Simulation summary

compound & space group & system & theory & remark & ionization energy [eV] & observed \\
\hline
wurtzite ZnS & - & (10$\bar{1}$0) surface, 13.1 Å thick & DFT-PBE & - & 5.9 & ZnS (phase not stated): ionisation energy 7.5 eV (photothreshold) \\
AlNbN2Br2 & Pm & sheet, 1 layer & PBE+D3(BJ) & - & 5.5 & - \\
MgZn$_{2}$Se$_{3}$ & P3m1 & (11$\bar{2}$0) surface, 4.1 Å thick & DFT (LDA) & - & 6.1 & - \\
SnGeS$_{2}$ & Cm & (0 1 0) surface, 7.7 Å thick & HSE06@PBE & - & 4.9 & - \\
Al2GeSiO7 & Cm & (010) surface, 11.8 Å film & DFT-PBE & - & 7.0 & - \\
cubic SrCl$_{2}$ & - & (1 1 0) surface, 17.1 Å thick & SCAN & - & 6.5 & - \\
Hg$_{2}$ZnTe$_{3}$ & Imm2 & (0 1 0) surface, 6.9 Å thick & PBE+D3 & - & 5.0 & - \\
ZnTiAs2S8 & C2 & sheet, 1 layer & DFT-r2SCAN & - & 6.2 & - \\
CdI2-type SnSe$_{2}$ & - & 2D sheet, 4 ML & PBE+D3(BJ) & - & 5.9 & - \\
CdZn$_{2}$Te$_{3}$ & I$\bar{4}$m2 & (1 0 0) surface, 4.4 Å thick & HSE06@PBE & - & 5.7 & - \\
InAl$_{4}$P$_{3}$As$_{2}$ & Imm2 & (1 0 0) surface, 8.0 Å thick & DFT-PBEsol & - & 5.4 & - \\
YN & - & slab cut parallel to the (001) plane, thickness ≈ 15 Å & SCAN & - & 3.4 & - \\
ZnSnPAs & Cc & (0 1 0) surface, 8.2 Å thick & HSE03 & - & 5.3 & - \\
wurtzite CdSe & - & (11$\bar{2}$0) surface, 4.3 Å thick & DFT-r2SCAN & - & 6.2 & CdSe (P63mc): ionisation energy 6.62 eV (photoemission) \\
MgPbO$_{2}$ & P4mm & 2D sheet, 4 ML & DFT (LDA) & - & 4.6 & - \\
TlAlPAs & P3m1 & (11$\bar{2}$0) surface, 4.1 Å thick & optB88-vdW & - & 5.8 & - \\
Ru2GaP & P21 & (100) surface, 4.7 Å film & DFT-PBE & - & 4.7 & - \\
ZrSiO4 & I41/amd & (110) surface, 9.4 Å film & r2SCAN+rVV10 & - & 8.2 & - \\
wurtzite AlN & P63mc & (10-10) surface, 16.3 Å film & DFT-PBEsol & - & 5.7 & AlN (P63mc): ionisation energy 9.5 eV (air-exposed epitaxial film, unchanged after sputter and anneal, synchrotron ARUPS) \\
Sn$_{4}$Mg$_{3}$CdO$_{8}$ & - & 2D sheet & DFT-r2SCAN & doubtful & 5.7 & - \\
Bi$_{2}$Te$_{3}$ & R$\bar{3}$m & 2D sheet, 2 ML & vdW-DF-C09 & - & 5.0 & Bi2Te3 (R-3m): ionisation energy 5.3 eV (photoemission threshold) \\
β-Si3N4 & P63/m & (0001) surface, 5.8 Å film & DFT-r2SCAN & - & 6.4 & - \\
TiO2 & Pnma & (010) surface, 7.4 Å film & DFT (LDA) & - & 8.0 & TiO2 (anatase, I41/amd): ionisation energy 7.3 eV (valence band maximum relative to vacuum) \\
GeSi$_{2}$ & P$\bar{3}$m1 & (11$\bar{2}$0) surface, 3.9 Å film with H-terminated surfaces & HSE06@PBE & - & 5.4 & - \\